First-principles data

r2SCAN+D3(BJ) run on TiPt3Se6Te2 (space group No. 156), on the lattice of HfPt3Se6Te2 finished: computed band gap = 0.00 eV
HSE06 run on ordered Hg0.2Mg0.8S (space group No. 82), +4.5% uniaxial strain along [110], other dimensions held finished: computed band gap = 3.18 eV
PET-OMat-S (machine-learned potential) run on Nb4ReMo (space group Cmmm), at 4.5 GPa finished: volume = 16.9 Å³/atom
PBEsol0 run on AgI3 (space group No. 166) finished: computed band gap = 1.54 eV
LDA run on InSbF6 (space group No. 12), +3% uniaxial strain along [100], other dimensions held finished: hole mass (harmonic mean over directions) = 0.992 m_e
r2SCAN run on ordered Sr0.5Ca0.5Ti2O5 (space group No. 1) (remark: doubtful) finished: electron effective mass = 1.31 m_e
r2SCAN run on Pd5Ni4 (space group No. 139) finished: magnetic moment = 0.57 μB/atom
AM05 run on HfSiO4 (space group I41/amd) (remark: doubtful) finished: electron effective mass = 3.16 m_e
HSE06 run on CrAl8 (space group I4/mmm) (remark: doubtful) finished: formation energy = -0.02 eV/atom
PBEsol run on K2PdTe2 (space group No. 36) (remark: doubtful) finished: reflectance at 589 nm = 31.11 %, extinction coefficient at 589 nm = 1.619
HSE06+D3 run on C4H12Br4FeAs (space group F-43m), at 1 GPa finished: volume = 14.3 Å³/atom
MACE-MPA-0 (machine-learned potential) run on Hf4CrAlN2 (space group No. 187) finished: formation energy = -0.86 eV/atom
PBEsol run on In5Sn2 (space group C2/m) finished: formation energy = 0.00 eV/atom
PET-OMat-S (machine-learned potential) run on NiPtAl12 (space group P-1) finished: formation energy = -0.21 eV/atom
r2SCAN run on Cd2Hg2Se3S (space group Pm) finished: onset of strong absorption (10 per μm) = 1.876 eV, reflectance at 589 nm = 25.55 %, refractive index at 589 nm = 2.892, extinction coefficient at 589 nm = 0.625, refractive index at 193 nm = 1.775, extinction coefficient at 193 nm = 1.491
r2SCAN run on Li2CdSnS4 (space group No. 121) finished: volume = 22.7 Å³/atom [lab value: Li2CdSnS4 (Pmn21): volume = 22.48 Å³/atom (296 K, diffraction)]
AM05 run on Ca2BO3F (space group No. 167) finished: lowest optical phonon at the zone centre (negative if imaginary) = 12.11 cm⁻¹
PBEsol run on Pb3ZrTi2O9 (space group No. 6), +2.4% uniaxial strain along [001], other dimensions held (remark: doubtful) finished: electron effective mass = 1.63 m_e
r2SCAN run on BaCa2Sn (space group Cmcm) finished: elastic Debye temperature = 186.7 K
PBEsol+DMFT run on FeSi-type RuGe, -0.75% uniaxial strain along [001] finished: largest lasting moment of a d shell in the paramagnet = 0.080 μB, largest instantaneous moment of a d shell = 1.466 μB
WC run on monoclinic HfO2 (space group No. 14) finished: computed band gap = 4.00 eV [lab value: band gap = 5.7 eV (monoclinic)]
r2SCAN run on Ca8Zn6AlCd (space group No. 65) finished: volume = 25.1 Å³/atom
r2SCAN run on La2AuCdSi2 (space group No. 187) finished: density = 7.328 g/cm³, mean distance to the nearest neighbour = 2.786 Å, lattice constant a = 4.405 Å, lattice constant c = 8.677 Å, mean distance from the Cd site to its 3 nearest neighbours = 2.543 Å
PET-OMat-S (machine-learned potential) run on In3P2As (space group No. 139) finished: bulk modulus = 61 GPa